Calculated properties

ScYO3 (space group #148) was studied in r2SCAN, where its enthalpy of formation equals -3.86 eV per atom.
Within LDA, wurtzite ZnO (space group #186) (+1.5% shear, axes [11-20] and [0001]) is found to have an E_strained − E_unstrained of 0.288 meV per atom and a shearing stress (τ) of 0.560 GPa.
Within PBE, Bi2VAsO8 (space group I-4) is found to have a cell volume per atom of 13.1 Å^3/atom.
Within PBE0, Ca2ZrHfO6 (space group P4/mmm) is found to have a calculated electronic band gap of 5.79 eV.
ZnPb2S3 (space group #139) was studied in PBE, where its me* equals 0.22 m_e.
antiperovskite GaCr3N was studied in PBE, where its cell volume per atom equals 11.2 Å^3/atom.
Within MACE-MPA-0 (machine-learned potential), Al8CuPtIr2 (space group #21) (+2.4% uniaxial deformation along [001], cell otherwise fixed) is found to have an E_strained − E_unstrained of 6.543 meV per atom and an axial stress under uniaxial loading (tensile positive) of 5.400 GPa.
Within MACE-MPA-0 (machine-learned potential), GaBN2 (space group #156) is found to have a lowest optical phonon frequency at Γ (imaginary shown as negative) of 78.80 cm^-1.
FeAl2F9 (space group P-3m1) was studied in RPBE+U, where its net magnetic moment μ equals 0.42 μ_B/atom.
TiFeLa2S6 (space group #225) was studied in PBEsol (remark: doubtful), where its electronic DOS in a window of about ±0.2 eV centered on the Fermi energy equals 0.245 states/eV per atom.
Measurements on Bi (A7, R-3m) find a density of 9.8 g/cm³ (293 K). Measurements on Bi (Cmce) find a = 4.53, c = 4.87 Å (film, 1 layer, 295 K, STM, on the paper's own axes). Bi-IV (space group #64) was studied in PBEsol, where its unit-cell parameter a equals 11.23 angstrom, its unit cell dimension b equals 6.613 angstrom, its length of lattice vector c equals 6.621 angstrom, its density equals 11.29 g/cm3, its ⟨dNN⟩ equals 3.306 angstrom and its minimum nearest-neighbour distance for Bi equals 3.250 angstrom.
NiAsP4 (space group #33) was studied in PBE, where its unit-cell parameter a equals 9.926 angstrom, its unit cell dimension b equals 6.091 angstrom and its length of lattice vector c equals 6.789 angstrom.
IrTiSi (space group #62) (+2.4% strain applied along the [010] axis) was studied in SevenNet-0 (machine-learned potential), where its E_strained − E_unstrained equals 1.689 meV per atom and its axial stress under uniaxial loading (tensile positive) equals 1.586 GPa.
Rh (space group #225) (under 10 GPa) was studied in LDA, where its electronic DOS in a window of about ±0.2 eV centered on the Fermi energy equals 1.252 states/eV per atom and its average band velocity magnitude at EF equals 6.335 10⁵ m/s.
Within PET-MAD-S 1.6 (machine-learned potential), WTa2HfC4 (space group #160) is found to have an elastic constant C44 of 205.4 GPa, a polycrystalline Poisson's ratio ν (Hill average) of 0.261, a longitudinal wave velocity of the polycrystalline aggregate of 5.671 km s⁻¹, an aggregate shear-wave velocity VS of 3.226 km s⁻¹ and a Debye temperature (elastic) of 477.4 K.
Within PET-OMat-S (machine-learned potential), Ru9MoNb2 (space group #123) (remark: without LO-TO splitting) is found to have a highest optical phonon frequency at Γ of 198 cm^-1.
In the lab, HfN (Fm-3m) at ambient pressure shows a density of 14 g/cm³. In the lab, HfN (rock-salt, Fm-3m) at ambient pressure shows a = 4.525 Å. Within PBE, rock-salt HfN (under 3 GPa) is found to have a unit-cell parameter a of 4.527 angstrom, a density of 13.78 g/cm3, a ⟨dNN⟩ of 2.263 angstrom, a minimum first-shell coordination distance d_min of N of 2.263 angstrom, a d_max from N to its first coordination shell of 2.263 angstrom and a relative volume change of -1.094 %.
Sr2HfRuO6 (space group C2/m) (+3% biaxial strain in the (001) plane) was studied in vdW-DF-cx, where its net magnetic moment μ equals 0.20 μ_B/atom.
ZrGa2BaO6 (space group #123) was studied in PET-OMat-S (machine-learned potential), where its bulk modulus equals 165 GPa.
In experiments on HfO2 (phase not stated), the Poisson's ratio is 0.2. rutile HfO2 was studied in SevenNet-0 (machine-learned potential), where its elastic constant C44 equals 90.90 GPa and its polycrystalline Poisson's ratio ν (Hill average) equals 0.293.
Experiment gives AlAs (F-43m) a band gap of 2.16 eV (approximate). zinc-blende AlAs (space group F-43m) was studied in GW (G₀W₀@PBE), where its calculated electronic band gap equals 2.05 eV.
PtRu (space group #123) (under biaxial strain of -1.6% in the (001) plane) was studied in PET-OMAD-S (machine-learned potential), where its E_strained − E_unstrained equals 11.58 meV per atom and its average in-plane stress (tensile positive) equals -8.550 GPa.
As measured, unstrained SiO2 (P6222) has a volume of 13.23 Å³/atom (diffraction). Within r2SCAN, SiO2 (space group #180) (under biaxial strain of +1.2% in the (10-10) plane) is found to have a cell volume per atom of 13.8 Å^3/atom.
Within PBEsol, InPO4 (space group #141) is found to have an elastic constant C13 of 126.5 GPa, an elastic constant C33 of 396.8 GPa, an elastic constant C44 of 69.60 GPa, a polycrystalline Poisson's ratio ν (Hill average) of 0.318, a longitudinal wave velocity of the polycrystalline aggregate of 6.662 km s⁻¹ and an aggregate shear-wave velocity VS of 3.439 km s⁻¹.
Al3P2As (space group #156) was studied in PET-OMat-S (machine-learned potential) (remark: without LO-TO splitting), where its highest optical phonon frequency at Γ equals 427 cm^-1.
Nb2Se5 (space group #139) was studied in PBE, where its electronic DOS in a window of about ±0.2 eV centered on the Fermi energy equals 0.531 states/eV per atom.
Within EAM (force field), TaW6Mo (space group P2/m) (-2% biaxial strain in the (001) plane) is found to have an E_strained − E_unstrained of 21.32 meV per atom and an average in-plane stress (tensile positive) of -10.84 GPa.
rock-salt YS (space group #225) was studied in r2SCAN, where its electronic DOS in a window of about ±0.2 eV centered on the Fermi energy equals 0.426 states/eV per atom and its average band velocity magnitude at EF equals 9.265 10⁵ m/s.
Within PBEsol, GeZrO4 (space group #166) is found to have a harmonic average of the effective mass of holes over crystal directions of 1.395 m_e.
Within PBEsol, a sheet of GePH6F (remark: doubtful) is found to have an ionisation energy of 7.19 eV.
In2S2Se (space group #164) was studied in r2SCAN+D3(BJ)-ATM, where its cell volume per atom equals 27.3 Å^3/atom.
Within PBE, Sc2MgC2 (space group #187) is found to have a cell volume per atom of 15.7 Å^3/atom.